Calculated properties

r2SCAN+rVV10 gives TaMoSe₂Te₂ [P3m1, No. 156] (-0.8% isotropic strain within the (0001) plane) a volume of 23.7 A^3/atom.

hybrid DFT (HSE06) gives V₄GaSn [P4/mmm, No. 123] a density of states N(E) averaged over approximately EF ± 0.2 eV of 0.366 states/eV per atom, a Hill shear modulus of 93.12 GPa, a Young's modulus (Voigt–Reuss–Hill average) of 236.9 GPa, a C11 of 266.9 GPa, a C12 of 151.6 GPa and a C13 of 112.7 GPa.

hybrid DFT (HSE06) gives Fe₃Rh₄Ge [P4/mmm, No. 123] (P = 8 GPa) a lowest zone-center optical phonon frequency (negative if imaginary) of 108.2 cm-1.

DFT (r2SCAN) predicts that K₃AlP₂ [Ibam, No. 72] (+0.8% isotropic strain within the (001) plane) has a lowest zone-center optical phonon frequency (negative if imaginary) of 65.60 cm-1.

hybrid DFT (HSE06) predicts that Mg₂SiGeBi₄ [I4̄, No. 82] has a formation energy from the elements of 0.07 eV/atom.

WC predicts that CaGeN [P4/nmm, No. 129] (uniaxially strained by +3% along [001]) has a density of states N(E) averaged over approximately EF ± 0.2 eV of 0.177 states/eV per atom, an energy difference ΔE with respect to the unstrained lattice of 10.22 meV atom⁻¹ and a uniaxial stress σ (positive in tension) of 6.536 GPa.

HISS predicts that Li₂AlInSe₄ [I4̄, No. 82] has a calculated band gap Eg of 3.71 eV.

hybrid DFT (HSE06) gives MnFe₂Al₃ [P4/mmm, No. 123] (P = 4 GPa) a density of states N(E) averaged over approximately EF ± 0.2 eV of 0.347 states/eV per atom and a spin polarization around the Fermi energy of -31.46 %.

vdW-DF gives 2H-WS₂ [P6₃/mmc, No. 194] (+1.5% isotropic strain within the (0001) plane) a calculated band gap Eg of 0.87 eV. Measurements on unstrained WS2 (2H, P63/mmc) find a band gap of 1.35 eV.

SevenNet-l3i5 (machine-learned potential) gives Mg₂Cd₂Zn₂SeS₅ [P1, No. 1] a bulk modulus B0 of 56 GPa.

PET-OMAD-S (machine-learned potential) predicts that CaZnAgGa [F4̄3m, No. 216] has a Hill shear modulus of 5.11 GPa, a Young's modulus (Voigt–Reuss–Hill average) of 14.90 GPa, a C11 of 64.90 GPa, a C12 of 54.00 GPa, a C44 of 4.90 GPa and a ν (Hill average) of 0.457.

PET-MAD-S 1.6+D3(BJ) (machine-learned potential) predicts that HBr phase III [Cmc2₁, No. 36] (P = 1.5 GPa) has a lowest zone-center optical phonon frequency (negative if imaginary) of 61.40 cm-1.

hybrid DFT (HSE06) predicts that Fe₅Pt [Cmmm, No. 65] has a volume of 13.1 A^3/atom.

DFT (r2SCAN) predicts that YTlSSe [P-6m2] (-1.2% uniaxial strain along [0001]) has a volume of 27.5 A^3/atom.

rVV10 predicts that CsK3Cl4 [Cmmm] (+3% biaxial strain in the (010) plane) has a calculated min. direct gap of 4.336 eV.

DFT (PBEsol) gives ZrTiN2 [P-6m2] a bulk resistivity × MFP, basal plane of 22.67 10⁻¹⁶ Ω m² and a ρλ figure of merit for c-axis transport of 8.053 10⁻¹⁶ Ω m².

r2SCAN+D3(BJ) gives Bi₂ScAlO₆ [R3, No. 146] (-0.75% isotropic strain within the (0001) plane) a total (electronic + ionic) dielectric constant of 45.1.

r2SCAN+D3(BJ) predicts that YbOCl [R3̄m, No. 166] (P = 6 GPa) has a lowest zone-center optical phonon frequency (negative if imaginary) of 84.53 cm-1.

MACE-MPA-0 (machine-learned potential) predicts that MoRhP [P6̄2m, No. 189] (remark: without LO-TO splitting) has a highest-frequency Γ mode without LO–TO splitting of 434 cm-1.

GFN1-xTB (tight binding) gives InAl3P4 [P3m1] (remark: without LO-TO splitting) a highest-frequency Γ mode without LO–TO splitting of 402 cm-1.

LAK predicts that GaInAsN [P3m1] (remark: doubtful: it includes the strain energy of another functional's geometry) has a formation energy from the elements of -0.03 eV/atom.

DFT (r2SCAN) predicts that SrV₂PdS₈ [P3̄, No. 147] has a formation energy from the elements of -0.86 eV/atom.

HISS gives Ag₄BC [P4/mmm, No. 123] (remark: doubtful: it includes the strain energy of another functional's geometry) an Ag₂B–Ag₂C mixing energy (Fm3̄m endmembers as reference) of -8.379 meV atom⁻¹.

evGW0@r2SCAN predicts that HgGa₂Se₂Te₂ [C2, No. 5] has a calculated min. direct gap of 1.691 eV.

hybrid DFT (HSE06) gives Pb4Sn2S2Te3Se [C2] a volume of 30.6 A^3/atom.

evGW0@r2SCAN predicts that LiTaN₂ [I4̄2d, No. 122] has a calculated band gap Eg of 3.02 eV.

DFT (PBEsol) gives Sr3MgN [Pm-3m] a lowest zone-center optical phonon frequency (negative if imaginary) of 88.81 cm-1, an electron-phonon mass enhancement parameter λ of 0.251 and a mean free path le of conduction electrons at 300 K of 6.711 nm.

hybrid DFT (HSE06) predicts that Pb2CdSn3S6 [C2/m] has a me* of 0.20 m_0.

DD-RSH-CAM gives SrBa3S4 [P4/mmm] a calculated band gap Eg of 3.76 eV.

DFT (PBEsol) predicts that LuRu₃B [Pm3̄m, No. 221] has a formation energy from the elements of -0.27 eV/atom.

GW (G₀W₀@HSE06) gives KHO [Cmc2₁, No. 36] a calculated band gap Eg of 7.20 eV.

hybrid DFT (HSE06) gives C15 ZrCr₂ [Fd3̄m, No. 227] a volume of 14.7 A^3/atom. Experimentally, it has a volume of 15.65 Å³/atom (diffraction).